First-principles data

johachidolite CaAlB₃O₇; r²SCAN; volume 8.5 Å³ per atom [experiment: volume = 8.51 Å³/atom (diffraction)]
LaHfCu₁₀ (#47); r²SCAN; states at Fermi level with spin-orbit coupling 0.60 per eV per atom; cohesive energy with spin-orbit coupling 4.15 eV/atom
cesium tetradecahydrononaborate (CsB₉H₁₄) (#2); r²SCAN; volume 10.1 Å³ per atom [experiment: volume = 10.08 Å³/atom (diffraction)]
ordered Cs₀.₅Rb₀.₅FeI₄ (#12); r²SCAN+U+rVV10; volume 45.6 Å³ per atom
lanthanum cobalt oxyphosphide (LaCoPO) (#129); r²SCAN; electrons per atom (filled shells, P 3p) 3.7; band centre from the Fermi level (filled shells, P 3p) -4.16 eV; electrons per atom (filled shells, O 2p) 4.6; band centre from the Fermi level (filled shells, O 2p) -3.92 eV
Nb₂Ru₅AlSi₂ (#127); r²SCAN; volume 14.3 Å³ per atom
BaZn(CO₃)₂ (#148); r²SCAN shifted to the HSE06 gap; refractive index at 589 nm (across c) 1.76; refractive index at 589 nm (along c) 1.59
Ag₂NiVS₄ (#111); r²SCAN; mean Bader basin volume (Ag) 22.9 Å³; mean Bader basin volume (Ni) 12.9 Å³; mean Bader basin volume (V) 9.6 Å³; mean Bader basin volume (S) 28.6 Å³
Cs₂Cd₃SiAs₄ (#21); r²SCAN+rVV10; electron density of states mass 0.22 m_e; effective density of conduction states at 300 K 2.5e+18 per cm³; distance to the next conduction band 1.06 eV; hole mass 0.48 m_e; hole density of states mass 1.4 m_e; effective density of valence states at 300 K 4.3e+19 per cm³
Mg5PdCu4 (P4/mmm); r²SCAN; interband ε2 (3 eV) 5.4; interband ε2 (5 eV) 3.2
Mg9InSn2 (P4/mmm); r²SCAN; volume 22.1 Å³ per atom
Cs₂RbMgF₅ (#71); r²SCAN; volume 19.5 Å³ per atom
NaTl₃Nb₄O₉(PO₄)₂ (#40); r²SCAN with spin–orbit coupling; r2SCAN gap with the coupling 2.99 eV
BiUS₄ (#10); r²SCAN+rVV10 shifted to the HSE06 gap; calculated onset above band gap 0.57 eV; onset of direct absorption at 10 per μm 3.25 eV; direct absorption at 589 nm 0.00 per μm; efficiency of an ideal solar cell 0.5 μm thick by direct absorption 8.0 %
Sr3Ir2Ge4 (C2/m); r²SCAN; permittivity at 633 nm (ε1) 3.5; permittivity at 633 nm (ε2) 11
LaAg₂In₂ (#139); r²SCAN; width of hyperbolic range 0.00 eV; mean interband ε2 from 800 to 2500 nm 27
Ba(H₂Se)(SeH)₂ (#26); r²SCAN+rVV10 shifted to the HSE06 gap; refractive index at long wavelengths 2.06; electronic permittivity 4.23; refractive index at 589 nm 2.14; birefringence at long wavelengths 0.149; birefringence at 589 nm 0.183; Abbe number 18
Ca₂La₃Ir₂ (#12); r²SCAN; plasma frequency 2.49 eV; rms Fermi velocity 3.16 ×10⁵ m/s; resistivity times mean free path 26.8 ×10⁻¹⁶ Ω m²; lowest plasma frequency 2.06 eV; highest plasma frequency 2.96 eV; resistivity times mean free path along best axis 20.0 ×10⁻¹⁶ Ω m²
Hf₃Si (#221); r²SCAN; unscreened plasma energy of free electrons 4.37 eV; lowest plasmon 17.33 eV; plasmonic quality −ε1/ε2 at 633 nm 0.10; sunlight absorbed by an opaque piece 38 %; daylight through a 10 nm film 21 %; mean interband ε2 from 800 to 2500 nm 44
Ba₄Tb₂Cd₃S₁₀ (#36); r²SCAN+rVV10; mean Bader basin volume (Ba) 26.1 Å³; mean Bader basin volume (Tb) 16.3 Å³; mean Bader basin volume (Cd) 19.1 Å³; mean Bader basin volume (S) 30.1 Å³
MgTi2Ir5B2 (P4/mbm); r²SCAN; field gradient Vzz (Mg) -0.02 ×10²¹ V/m²; field gradient Vzz (Ti) -3.16 ×10²¹ V/m²; field gradient's asymmetry (Ti) 0.76; quadrupole coupling size (Ti) 18.9 MHz; highest NQR line (Ti) 3.79 MHz; field gradient Vzz (B) 0.37 ×10²¹ V/m²
BiCu₂Br₆ (#12); r²SCAN+rVV10; net moment 0.11 μB per atom
YNi₅P₂ (#71); r²SCAN; unscreened plasma energy of free electrons 3.24 eV; least unscreened plasma energy over polarisations 2.98 eV; lowest plasmon 19.11 eV; plasmonic quality −ε1/ε2 at 633 nm 0.24; sunlight absorbed by an opaque piece 44 %; daylight through a 10 nm film 33 %
TaW₃ (#225); r²SCAN; volume 16.3 Å³ per atom
Y₆SbP₂S₃ (#12); r²SCAN; width of hyperbolic range 0.00 eV; mean interband ε2 from 800 to 2500 nm 10
NaSrInBr₆ (#163); r²SCAN+rVV10; calculated band gap 3.01 eV
Sr₂Pd₄Sn₃ (#64); r²SCAN; field gradient Vzz (Sr) 3.68 ×10²¹ V/m²; field gradient's asymmetry (Sr) 0.43; quadrupole coupling size (Sr) 27.1 MHz; highest NQR line (Sr) 4.45 MHz
Zr₄PdPt (#65); r²SCAN; mean Bader basin volume (Zr) 17.1 Å³; mean Bader basin volume (Pd) 22.6 Å³; mean Bader basin volume (Pt) 26.1 Å³
C₈H₁₀N₄OS₂ (#4); r²SCAN+rVV10; gap slope with pressure -129 meV/GPa; calculated gap slope with log volume 1.63 eV; calculated least direct gap slope with log volume 1.63 eV; hydrostatic bulk modulus 12.6 GPa
BaRh₂Ga (#166); r²SCAN; electrons per atom (filled shells, Ba 5p) 6.0; band centre from the Fermi level (filled shells, Ba 5p) -13.81 eV; electrons per atom (filled shells, Rh 4d) 8.5; band centre from the Fermi level (filled shells, Rh 4d) -2.44 eV; electrons per atom (filled shells, Ga 4s) 1.3; band centre from the Fermi level (filled shells, Ga 4s) -6.85 eV
Sr5In4Ga (P4/mmm); r²SCAN; energy of formation -0.51 eV per atom
TiPd6In5 (Cmmm); r²SCAN; electrons per atom (filled shells, Ti 3d) 2.7; band centre from the Fermi level (filled shells, Ti 3d) -2.24 eV; electrons per atom (filled shells, Pd 4d) 9.3; band centre from the Fermi level (filled shells, Pd 4d) -3.45 eV; electrons per atom (filled shells, In 5s) 1.0; band centre from the Fermi level (filled shells, In 5s) -6.71 eV